Computed values

## BaF₆NaV (#149), biaxially strained by +1% in the (0001) plane, cell otherwise fixed
HSE06 results
net magnetic moment μ: 0.2 μB per atom

## GeInMg₂Sr (#107), at 3 gigapascals
MS-B86bl results
theoretical band gap: 0.0 eV

## CaB₂O₄ (calcium metaborate) (#66)
HSE06 results
me*: 1.02 m_e

## AgAuCu₂ (#119)
WC results
E_form: 0.0 eV atom⁻¹

## HfZr3Se12 (Cm), -1.5% uniaxial strain along [010]
r²SCAN+D3(BJ) results
theoretical band gap: 0.5 eV

## O₄WY (#65), (010) biaxial strain, ε = +1.5%
r2SCAN results
mean atomic volume: 13 Å3/atom

## Au₂Ti (#191)
OFR2 results
electronic density of states near the Fermi level (within about 0.2 eV): 0.689 states/eV per atom
Fermi velocity averaged over the Fermi surface: 4.390 10⁵ m/s

## HfNi₂Si₂ (#139), uniaxially strained by -1.5% along [100]
PBEsol results
mean atomic volume: 13 Å3/atom

## C6H6N4O2 (P-1), +1.5% biaxial strain in the (001) plane
HSE06+D3 results
cell parameter a: 5.095 Å
cell length b: 7.146 Å
length of lattice vector c: 9.970 Å
mass per unit volume: 1.642 g/cm^3
mean nearest-neighbour distance: 1.149 Å
shortest N nearest-neighbour distance: 1.010 Å
experiment: C6H6N4O2 (P-1): a = 5.025, b = 7.098, c = 10.12 Å (single crystal, 153 K, single-crystal diffraction, on the paper's own axes)

## Rh₃Te₄ (#12)
r2SCAN results
mean atomic volume: 22 Å3/atom

## BiSe₂ (bismuth diselenide) (#2), at 2 gigapascals
rVV10 results
cell parameter a: 4.094 Å
cell length b: 5.778 Å
length of lattice vector c: 7.870 Å
mass per unit volume: 7.122 g/cm^3
mean nearest-neighbour distance: 2.651 Å
shortest Bi nearest-neighbour distance: 2.755 Å

## cubic CsPbBr3 (Pm-3m), +1% uniaxial strain along [110]
r2SCAN results
mean atomic volume: 42 Å3/atom
experiment: unstrained CsPbBr3 (Pm-3m): volume = 40.45 Å³/atom (diffraction)